First-principles data

MgO3Zn2 in Cmc2_1, +2% biaxial strain in the (010) plane / DFT (PBE) (remark: doubtful) / hole mass (harmonic mean over directions): 0.768 m_e
ClCo2N in P3m1 / r2SCAN meta-GGA / density of states within about 0.2 eV of the Fermi level: 0.663 states/eV per atom / mean Fermi velocity: 1.957 10⁵ m/s / spin polarisation near the Fermi level: 41.76 % / largest spin moment on one atom: 2.056 μB
BrILa in P-3m1, P-3m1 order with 25% unlike pairs / vdW-DF-cx (remark: doubtful: it includes the strain energy of another functional's geometry) / energy relative to the P-6m2 order: -2.003 meV/atom
AuIn2 in C2/m / DFT (PBEsol) (remark: doubtful) / mean Fermi velocity: 12.52 10⁵ m/s
In9Lu2Sc in P-3m1 / PET-OMAD-S (machine-learned potential) / bulk modulus: 62 GPa
ordered PbZr0.5Ti0.5O3 in P4/mmm, started as Pmmm / r2SCAN meta-GGA / energy relative to the P4/mmm structure: 0.00 meV/atom
ordered WSe0.75Te1.25 in P3m1 / rev-vdW-DF2 / formation energy: -0.21 eV/atom
ReO3-type tungstia / r2SCAN meta-GGA / volume: 13.7 Å³/atom; vs lab value: WO3 (P21/c): volume = 13.24 Å³/atom (diffraction)
Cu3Au-type MnNi3 / r2SCAN meta-GGA / net magnetic moment: 1.38 μB/atom; vs lab value: saturation moment per atom = 1.02 μB (Cu3Au type (L1_2))
GeO7Sc2Si in Cm / vdW-DF-cx (remark: doubtful) / hole mass (harmonic mean over directions): 2.801 m_e
AlAuCl4 in C2/m / PBE+D3(BJ) / volume: 23.1 Å³/atom
As3Rb2 in Fmmm / HSE06 hybrid DFT / theoretical smallest direct gap: 0.931 eV